Hf2LaNaO6 (space group Amm2), P = 4 GPa by DFT-PBE → longest distance from Na to its first shell of neighbours 2.530 Å, change in volume -2.601 %
Ge2Si2TaTi (space group F222) by PET-MAD-S 1.6 (machine-learned potential) → volume 15 Å³/atom
CaHf2O6Zn (space group P4/mmm) by MACE-MPA-0 (machine-learned potential) (remark: without LO-TO splitting) → highest zone-center phonon frequency 800 cm-1
Ca3Mn2O8 (space group R-3m) by DFT-r2SCAN → mean electron effective mass 1.61 m_e
cuprite (red copper oxide), uniaxial strain ε = +1.5% along [001] by rigid-ion Morse (force field) → volume 13 Å³/atom; vs experiment: unstrained Cu2O (Pn-3m): volume = 12.96 Å³/atom (diffraction)
N6Nb4TiZr (space group C2), P = 3 GPa by SCAN → density of states within about 0.4 eV of the Fermi level 0.351 states/eV per atom
Co6MnNi5 (space group P3m1) by DFT-PBE → density of states within about 0.4 eV of the Fermi level 1.198 states/eV per atom, spin polarisation near the Fermi level -41.89 %, largest spin moment on one atom 1.727 μB
AlGaInSb3 (space group P3m1), uniaxial strain ε = +1.5% along [1-100] by DFT-PBE → energy relative to the unstrained cell 1.344 meV/atom, uniaxial stress, positive in tension 0.937 GPa
Mn2MoO7Si (space group Cm) by DFT-PBEsol → formation energy -2.0 eV/atom
rock-salt lanthanum monosulphide by DFT (LDA) → elastic constant C44 22.84 GPa, Poisson's ratio (Hill average) 0.299, longitudinal speed of sound in a polycrystal 5.134 km/s, transverse speed of sound in a polycrystal 2.749 km/s, elastic Debye temperature 316.9 K; vs experiment: Debye temperature = 276 K (NaCl type, calorimetric, from specific heat at helium temperatures)
ClCu3S3Te (space group R3m), sheared by +4.5% between the [1-100] and [11-20] axes by WC → mean electron effective mass 0.54 m_e
HfNbO8Ta2 (space group Imm2), -0.8% (100) biaxial strain by MACE-MPA-0 (machine-learned potential) → volume 12 Å³/atom
CGe5 (space group I-4m2) by DFT-PBE → volume 20 Å³/atom
In2AsP (space group P-4m2) by DFT-PBE → calculated band gap 0.0 eV
Hg6S5Se (space group P3m1) by DFT-PBE (remark: doubtful) → formation energy -0.2 eV/atom
Bi2Cl8Hg3S2 (space group C2/m) by HSE06@PBE → calculated smallest direct gap 4.086 eV; vs experiment: optical gap = 3.26 eV (at an unstated temperature, by optical measurement)
Hf2O8TiZr (space group C222), (001) in-plane biaxial strain of +3.6%, no out-of-plane cell relaxation by r²SCAN+D3(BJ) → calculated smallest direct gap 3.281 eV
YCoS3 (space group Pm-3m) by WC+SOC (remark: doubtful) → net magnetic moment 0.1 μB/atom
NbO10SbTa2 (space group Pmm2) by DFT-PBE → hole mass (harmonic mean over directions) 1.793 m_e
ordered Cd0.875Zn0.125S (space group P3m1), (11-20) in-plane biaxial strain of +1.6%, no out-of-plane cell relaxation by DFT-PBEsol → calculated band gap 1.0 eV
Al2MnNi3 (space group I4/mmm), I4/mmm-type order, 56% pairs of dissimilar atoms by LAK (remark: doubtful: it includes the strain energy of another functional's geometry) → energy relative to the P4/mmm order -4.082 meV/atom
Al2B2N3P (space group P3m1) by HSE06@PBE → calculated band gap 1.7 eV
SbTe3Tl3 (space group R3m), sheared by +1.5% between the [1-100] and [0001] axes by PW91 → calculated smallest direct gap 0.675 eV
GeO, sheet by DFT-HSE06 → ionization energy 6.3 eV
CsCl-type MgPd (space group Pm-3m), uniaxial strain ε = +3% along [001] by DFT-r2SCAN → density of states within about 0.2 eV of the Fermi level 0.375 states/eV per atom, mean Fermi velocity 6.604 10⁵ m/s, uniaxial stress, positive in tension -1.381 GPa
CrBr2 (space group C2/m), at 1.5 GPa by rVV10 (remark: not the ground state) → volume 25 Å³/atom
Al2GaN3 (space group P3m1) by SCAN → hole mass (harmonic mean over directions) 0.717 m_e
AlBiO3 (space group R3m), (0001) in-plane biaxial strain of +2.4%, no out-of-plane cell relaxation by DFT-PBEsol → energy relative to the unstrained cell 14.22 meV/atom, mean in-plane stress, positive in tension 8.378 GPa
Si2Th3 (space group P4/mbm), +1% (100) biaxial strain by DFT-PBEsol (remark: without LO-TO splitting) → highest zone-center phonon frequency 339 cm-1
N6Nb2Ta3V (space group Pm) by rVV10 → density of states within about 0.4 eV of the Fermi level 0.116 states/eV per atom
SrZrNi4P4 (space group C2/m), -1.5% biaxial strain in the (100) plane by DFT-PBEsol → lattice constant a 10.17 Å, lattice constant b 3.753 Å, lattice constant c 7.562 Å, density 6.652 g/cm³, mean distance to the nearest neighbour 2.335 Å, shortest distance from Sr to its first shell of neighbours 2.932 Å
IrRh (space group P4/mmm), -0.75% (001) biaxial strain by DFT (LDA) → density of states within about 0.2 eV of the Fermi level 1.153 states/eV per atom, mean Fermi velocity 5.958 10⁵ m/s